Calculated properties

| Formula | Space group | System | Functional | Calculated min. direct gap [eV] | observed |
|---|---|---|---|---|---|
| Mg$_{2}$CdZnO$_{4}$ | P4/mmm, tetragonal | +2% (110) biaxial strain, out-of-plane dimension fixed | HSE06@PBE | 3.491 | - |
| Al$_{3}$GaO$_{6}$ | Cm, monoclinic | ε$_{biax}$ = -4.5% in the (010) plane | HSE06@PBE | 6.289 | Al3GaO6 (alloy, R-3c): band gap = 7.88 eV (film, XPS energy-loss onset) |
| MoSeTe | P6$_{3}$mc, hexagonal | - | PBE+D3(BJ) | 1.300 | - |
| SnSi$_{5}$ | Imm2, orthorhombic | external pressure of 1 GPa | GW (G0W0@PBE) | 1.055 | - |
| InP | - | - | HSE06 | 1.216 | band gap = 1.42 eV |
| 3C-GeC | - | ε$_{biax}$ = -0.75% in the (110) plane | GLLB-SC | 4.175 | - |
| moissanite-6H (SiC) | - | - | AM05 | 3.033 | SiC (cubic, F-43m): smallest direct gap = 6.0 eV (300 K) |
| Pb$_{2}$BiNbO$_{6}$ | Pmm2, orthorhombic | - | r²SCAN | 1.791 | - |